First-principles data

Compound	Symmetry	Case	Theory	Remark	Result	experimental value
CuGaClBr3	P1	-	r2SCAN meta-GGA	without LO-TO splitting	highest-frequency Γ mode without LO–TO splitting 336 cm⁻¹	-
Ce2Se2BrCl	#115	+2% uniaxial strain along [001]	DFT (PBEsol)	-	density of electronic states g(E) within roughly 0.2 eV on either side of the Fermi level 2.816 states/eV per atom; spin polarization around the Fermi energy 97.90 %; largest atomic spin magnetic moment 0.938 μ_B; strain energy 3.192 meV per atom; tension-positive uniaxial stress 2.257 GPa	-
RuNi5Cu2	#187	at 2.5 GPa	r2SCAN meta-GGA	-	lattice parameter along the a axis 2.516 Å; unit cell dimension c 16.43 Å; density 9.614 g/cm3; average nearest-neighbor distance 2.467 Å; smallest first-neighbour distance of nickel 2.433 Å; largest Ni–ligand distance in the first coordination shell 2.516 Å	-
WMoS2Se2	P-6m2	-	GFN1-xTB (tight binding)	doubtful: it relaxed to a cell whose proportions differ from the given one's by over 8%	hole eff. mass (directional harmonic avg.) 1.084 mₑ; VRH shear modulus G 33.11 GPa; VRH-averaged elastic modulus E 82.76 GPa; C11 165.8 GPa; C12 30.60 GPa	-
Sc2Ni2S7	Fd-3m	-	r2SCAN meta-GGA	-	density of electronic states g(E) within roughly 0.4 eV on either side of the Fermi level 0.329 states/eV per atom	-
antifluorite dimagnesium germanide	#225	-	GW (G0W0 from PBE)	-	computed E_gap 0.53 eV	band gap = 0.54 eV (antifluorite, 298 K)
Co4Ag3	#139	-	r2SCAN meta-GGA	doubtful: it includes the strain energy of another functional's geometry	heat of formation 0.25 eV atom⁻¹	-
YAgSe2	C2/m	-3% biaxial strain in the (100) plane	TPSSh	-	computed lowest direct band-gap energy E_dir 2.107 eV	-
LaFeIrSi2	#22	F222 order	DFT (PBEsol)	-	density of electronic states g(E) within roughly 0.4 eV on either side of the Fermi level 0.539 states/eV per atom; relative energy E_rel (reference: I-4m2 ordering) -6.319 meV per atom	-
TaCo	P4/nmm	-	PET-OMat-S (machine-learned potential)	-	heat of formation -0.12 eV atom⁻¹	-
TiReSe4	P2/m	-	r2SCAN+rVV10	-	atomic volume 20.8 Å3/atom	-
Ca6SnSiNF	#216	-	DFT-LDA	-	VRH shear modulus G 48.59 GPa; VRH-averaged elastic modulus E 114.5 GPa; C11 124.2 GPa; C12 27.01 GPa; C44 48.59 GPa; ν_VRH 0.179	-
Pb3ZrTi2O9	#6	+2.4% uniaxial strain along [001], other dimensions held	r2SCAN meta-GGA	doubtful	conduction-band effective mass 1.61 mₑ	-
Eu3SnZnTe5	#160	at 2 GPa	vdW-DF2	-	total magnetic moment per atom 2.10 μ_B/atom	-
MgV4Co5	P4/mmm	-	WC	-	density of electronic states g(E) within roughly 0.2 eV on either side of the Fermi level 0.934 states/eV per atom; spin polarization around the Fermi energy 57.84 %; largest atomic spin magnetic moment 1.350 μ_B	-
Ba2IrAuIn4	Amm2	-	PET-OMat-S (machine-learned potential)	-	incompressibility 41 GPa	-
Hf4Si2CN	#164	-	optB88-vdW	-	atomic volume 15.3 Å3/atom	-
FePbTeO6	#162	-	DFT (PBEsol)	-	atomic volume 14.9 Å3/atom	-
Ta2NbGe3C6	#156	-	MACE-MPA-0 (machine-learned potential)	-	C44 39.41 GPa; ν_VRH 0.358; polycrystalline longitudinal elastic wave velocity vl 5.814 km s⁻¹; vt (polycrystal) 2.735 km s⁻¹; Debye temperature from elastic constants 389.3 K	-
Ba2MgHgAs4	I-4m2	-	LAK	doubtful: it includes the strain energy of another functional's geometry	heat of formation -0.63 eV atom⁻¹	-
C5H12N2S	#14	at 0.5 GPa	rVV10	-	atomic volume 8.4 Å3/atom	C5H12N2S (P21/c) at ambient pressure: volume = 9.82 Å³/atom (293 K, diffraction)
Ag5Si	#38	+2% uniaxial strain along [100]	PET-MAD-S 1.6 (machine-learned potential)	-	strain energy 2.253 meV per atom; tension-positive uniaxial stress 1.998 GPa	-
In5AlP3Sb3	P3m1	-	r2SCAN meta-GGA	-	VRH shear modulus G 27.51 GPa; VRH-averaged elastic modulus E 70.74 GPa; C11 95.34 GPa; C12 36.91 GPa; C13 30.35 GPa; C33 109.7 GPa	-
In2B2As3P	Fmm2	-	BEEF-vdW	-	density of electronic states g(E) within roughly 0.2 eV on either side of the Fermi level 0.024 states/eV per atom	-